Simulation summary

Li3Ti3Ta5Ir8Si8(20-25) surface (No. 160)
functional: DFT (r2SCAN)
remark: may be polar
γ_surf: 2.38 J m⁻²

LaTa2Ru3 (No. 123)
functional: DFT (r2SCAN)
net magnetic moment μ: 0.00 μ_B/atom

CdZn (P-6m2)
functional: DFT (r2SCAN)
density ρ: 8.13 g/cm³
energy relative to competing phases: 119 meV atom⁻¹
cohesive energy (E_coh): 1.15 eV atom⁻¹
electronic DOS g(EF): 0.26 per eV per atom

Bi2ZnTe2S2 (No. 166), neutral Zn vacancy (V_Zn)
functional: r2SCAN+rVV10
ΔM_tot per vacancy: 0.00 Bohr magnetons

Ti9Pt2C8 (No. 139)
functional: DFT (r2SCAN)
E_f: -0.95 eV atom⁻¹

CdIn2SnN4 (No. 31)
functional: hybrid DFT (HSE06)
calculated Eg (direct): 0.77 eV
calculated Eg^SOC: 0.77 eV

NaPt3In5Ga (P-3m1)
functional: r2SCAN+rVV10
E_f: -0.50 eV atom⁻¹

ilmenite NaSbO3 (R-3), (0001) surface
functional: r2SCAN+rVV10
ionization potential (IP): 5.63 eV

KSr4GaAs2Te3 (No. 84)
functional: r2SCAN+rVV10
cell volume per atom: 34.0 A^3/atom

Zr5PbB8Bi (No. 156)
functional: r2SCAN+rVV10
net magnetic moment μ: 0.00 μ_B/atom

ThNi2Ir3 (No. 191)
functional: DFT (r2SCAN)
E_f: -0.57 eV atom⁻¹

MgVO2 (No. 166)
functional: DFT (r2SCAN)
cell volume per atom: 9.5 A^3/atom

lanthanum scandium oxide (No. 161)
functional: hybrid DFT (HSE06)
calculated Eg (direct): 5.98 eV
density ρ: 5.78 g/cm³
measured: LaScO3 (Pnma): band gap = 6.0 eV (onset of optical conductivity); LaScO3 (perovskite, Pnma): density = 5.786 g/cm³ (from unit-cell volume)

BaPdPt2 (No. 194)
functional: DFT (r2SCAN)
E_f: -0.68 eV atom⁻¹

Cs11Sb3O12(O2) (No. 1), without spin polarization
functional: DFT (r2SCAN)
calculated bandgap: 1.51 eV

FeNiP6 (No. 12)
functional: DFT (r2SCAN)
elastic shear modulus: 120 GPa
E: 284 GPa

SrMgHf2O6 (P42/nmc)
functional: hybrid DFT (HSE06)
calculated Eg (direct): 6.04 eV

Cu6Zn7Al4Se16 (No. 1)
functional: DFT (r2SCAN)
E_f: -0.71 eV atom⁻¹

T′-praseodymium cuprate (No. 139)
functional: DFT (r2SCAN)
E_f: -2.78 eV atom⁻¹

TiCrC2 (No. 166)
functional: DFT (r2SCAN)
density ρ: 5.45 g/cm³
energy relative to competing phases: 66 meV atom⁻¹
cohesive energy (E_coh): 6.27 eV atom⁻¹
electronic DOS g(EF): 0.49 per eV per atom

TiWTe4 (No. 31)
functional: r2SCAN+rVV10
density ρ: 7.93 g/cm³
energy relative to competing phases: 126 meV atom⁻¹
cohesive energy (E_coh): 4.23 eV atom⁻¹
electronic DOS g(EF): 0.44 per eV per atom

MnTa3Se6 (No. 182)
functional: r2SCAN+rVV10
maximum magnetic moment on an individual atom: 4.18 Bohr magnetons
spontaneous magnetization: 0.25 T
magnitude of the spin polarization at the Fermi level: 41 %
lowest energy among non-FM spin configurations, referenced to FM: 8 meV per magnetic atom

Mg3Co (No. 185)
functional: DFT (r2SCAN)
density ρ: 2.86 g/cm³
energy relative to competing phases: 176 meV atom⁻¹
cohesive energy (E_coh): 2.29 eV atom⁻¹
electronic DOS g(EF): 0.48 per eV per atom

MgBeF4 (I41/a)
functional: hybrid DFT (HSE06)
calculated Eg (direct): 10.15 eV